First-principles data

According to PBE+U, rhombohedral B2BaMnO6 in R-3c has an atomic volume of 12.2 Å3/atom. According to GLLB-SC, w-BN in P63mc has a hole eff. mass (directional harmonic avg.) of 0.719 m_e. At the PET-MAD-S 1.6+D3(BJ) (machine-learned potential) level, monoclinic ordered GaP0.25As0.5Sb0.25 in Cm (on the lattice of In4PAs2Sb) shows a lowest ω_opt(Γ) (< 0 if imaginary) of 67.00 cm⁻¹. At the SevenNet-l3i5 (machine-learned potential) level, monoclinic RuSTe in Cm (+2% biaxial strain in the (001) plane, other dimensions held) shows an energy relative to the unstrained structure of 9.875 meV/atom and an average in-plane stress (tensile positive) of 3.701 GPa. At the GGA-PBE level, HfCo2P12 in C2/c shows an atomic volume of 15.4 Å3/atom. At the PET-MAD-S 1.6 (machine-learned potential) level, rhombohedral ordered Mg0.5Zn0.5Te in R3m (at 0.5 GPa) shows an atomic volume of 30.6 Å3/atom. In experiments on AlPO4 (P3121), the volume is 12.89 Å³/atom (diffraction). According to GGA-PBEsol, AlPO4 in I-4 has an atomic volume of 15.8 Å3/atom. Experiment gives unstrained GeS (Pnma) a volume of 20.54 Å³/atom (diffraction). According to AM05, rhombohedral GeS in R3m (+1.5% biaxial strain in the (0001) plane) has an atomic volume of 20.2 Å3/atom.